Computed values

r²SCAN gives CaYAuGa (space group P4mm) a bulk modulus K of 60 GPa.
HSE gives perovskite CaTcO3 a calculated lowest direct bandgap of 2.63 eV.
r2SCAN+rVV10 gives rhombohedral arsenic telluride a modulus of rigidity of 22.5 GPa, a modulus of elasticity in tension of 55.3 GPa, a Poisson ratio (ν) of 0.23, a theoretical density of 6.24 g/cm3, a K of 28.7 GPa and a Ranganathan–Ostoja-Starzewski anisotropy index of 2.2. Experimentally, it has a bulk modulus of 37 GPa (295 K, synchrotron powder XRD in a diamond anvil cell). Experimentally, As2Te3 (monoclinic, C2/m) has a density of 6.25 g/cm³.
r²SCAN predicts that Ti5Ir4Ga (space group P4/mmm) has a wavelength of the dip in reflectivity of 600 nm and a dip reflectance of 45 %.
r²SCAN gives YAg2ScO4 (space group P-3m1) a modulus of rigidity of 32.9 GPa, a modulus of elasticity in tension of 90.6 GPa, a Poisson ratio (ν) of 0.38, a theoretical density of 5.67 g/cm3, a K of 120 GPa and a Ranganathan–Ostoja-Starzewski anisotropy index of 6.5.
r²SCAN predicts that ordered Hf0.5Ti0.5Zn (space group P4/mmm) has a total DOS at the Fermi energy calculated with SOC of 0.24 per eV per atom and a spin-orbit-corrected cohesive energy E_coh of 3.63 eV/atom.
HSE06+SOC predicts that ordered GeTe0.2Se0.8 (space group C2/m) has a me* of 0.15 m_e.
r²SCAN predicts that Sr3O2(AsO4) (space group Cmc2_1) has an As–O nearest-neighbor distance of 1.69 angstrom and a Sr–O nearest-neighbor distance of 2.37 angstrom.
r2SCAN+rVV10 predicts that Th3Sb4 (space group I-43d) has an enthalpy of formation of -1.11 eV/atom.
r²SCAN predicts that PdTiO4 (space group I41md) has a bulk modulus K of 228 GPa.
r2SCAN+rVV10 shifted to the HSE06 gap gives Na2BiInSe4 (space group P2/m) a principal refractive index at 589 nm (axis nearly normal to the ab plane) of 3.07, a nb(589 nm) of 3.46 and a principal refractive index at 589 nm (4° from a) of 3.55.
r²SCAN gives Hf2Au6Zn (space group C2/m) an enthalpy of formation of -0.46 eV/atom.